Simulation summary

Q: What does DFT (PBEsol) give for tetragonal Ru6CoNi3 (P4mm) (-1.2% (001) biaxial strain) (remark: doubtful)?
A: The maximum site-projected spin moment is 0.732 Bohr magnetons.

In experiments on CdTe (F-43m), the bulk modulus is 43.7 GPa.
Q: What does CHGNet 0.3.0 (machine-learned potential) give for sphalerite-type CdTe?
A: The bulk modulus B0 is 27 GPa.

Q: What does HSE06 hybrid DFT give for cubic KVN2 (Fd-3m)?
A: The computed band-gap energy is 1.3 eV.

Task: estimate the r²SCAN+SOC result for tetragonal TaHf6 (I4/mmm).
Answer: computed band-gap energy 0.0 eV

Measurements on unstrained NpNi2 (Fd-3m) find a volume of 14.90 Å³/atom (diffraction).
Task: estimate the r2SCAN meta-GGA result for rhombohedral NpNi2 (R-3m) (+1.5% [0001] uniaxial strain).
Answer: V/N 15 Å³ per atom

Q: What does r2SCAN meta-GGA give for orthorhombic Sr3Al2Ge2 (Immm)?
A: The electronic DOS in a window of about ±0.2 eV centered on the Fermi energy is 0.256 states/eV per atom.

When MgV2O4 (tetragonally distorted spinel, I-4m2) is measured, the ordered moment is 0.47 μB (for V, neutron diffraction).
Task: estimate the r2SCAN meta-GGA result for MgV2O4 (Cmcm) (spins alternating (010) planes).
Answer: electronic DOS in a window of about ±0.4 eV centered on the Fermi energy 0.568 states/eV per atom, maximum site-projected spin moment 1.523 Bohr magnetons and relative energy vs. FM start -45.28 meV per V atom

Q: What does PBEsol+DMFT give for Ti4IrCo (P4/mmm) (+1.2% shear strain between [100] and [001])?
A: The maximum long-time d-shell magnetic moment in the paramagnetic phase is 0.257 Bohr magnetons, the maximum equal-time d-shell moment is 1.647 Bohr magnetons and the effective mass enhancement is 1.269.